Crystal; Space group; System; Method; Remark; Result; experiment
half-Heusler lithium zinc nitride; -; -; r2SCAN; -; volume 10 Å³/atom; volume 9.67 Å³/atom (diffraction)
(100)-oriented Pr3Si6N11 surface; P4bm, #100; -; band alignment in G0W0 (on r2SCAN's bands); 4f levels left out; "ionisation energy by G0W0 5.81 eV; electron affinity by G0W0 1.12 eV"; -
ordered Mg0.8Zn0.2Se; Cmc2_1, #36; -; r2SCAN+rVV10; -; "shear modulus 18 GPa; Young's modulus 50 GPa"; -
Mn3GaC; Pm-3m; (310) surface; r2SCAN; -; work function 4.2 eV; -
(10-10)-oriented La3Pd4 surface; R-3, #148; -; r2SCAN+rVV10; -; surface energy 1.1 J/m2; -
SrRu3O9; P6/mmm, #191; -; r2SCAN; -; "density 5.18 g/cm³; energy above competing phases 173 meV/atom; cohesive energy 4.82 eV/atom; states at Fermi level 0.37 per eV per atom"; -
MgZr5N6; C2/m, #12; dilute solid solution of vanadium; r2SCAN; -; "heat of solution of V -1.32 eV; heat of solution of V at saturation 0.36 eV; change of volume by one atom of V -4.2 Å³"; -
(100)-oriented UPd5Al2 surface; I4/mmm, #139; -; r2SCAN; -; work function 4.2 eV; -
La2ZnPtO6; P21/c; -; r2SCAN; -; electronic permittivity by r2SCAN 5.76; -
Cu2CdGeTe3Se; Cm, #8; -; r2SCAN+rVV10; -; energy of formation -0.2 eV/atom; -
Hf8Ti15TaO48; Cm, #8; -; HSE06; -; calculated band gap 0.8 eV; -
Ba2MnI6; P2_1/c, #14; -; r2SCAN+U+rVV10; -; "density 5.04 g/cm³; energy above competing phases 3 meV/atom"; -
(10-10)-oriented wurtzite lithium bromide surface; P6_3mc, #186; -; band alignment in G0W0 (on r2SCAN's bands); -; "ionisation energy by G0W0 9.52 eV; electron affinity by G0W0 at the most stable face 1.50 eV"; -
ordered PdSn0.0625Si0.9375; Cm, #8; -; r2SCAN; -; net moment 0.0 μB/atom; -
(001)-oriented ZrNbTc surface; I4mm, #107; -; BEEF-vdW, on RPBE's structures; -; adsorption energy of H by BEEF-vdW -0.78 eV; -
Cu7Zn4Ge; P-1; -; r2SCAN+rVV10; -; "density 8.79 g/cm³; energy above competing phases 35 meV/atom; cohesive energy 3.36 eV/atom; states at Fermi level 0.24 per eV per atom"; -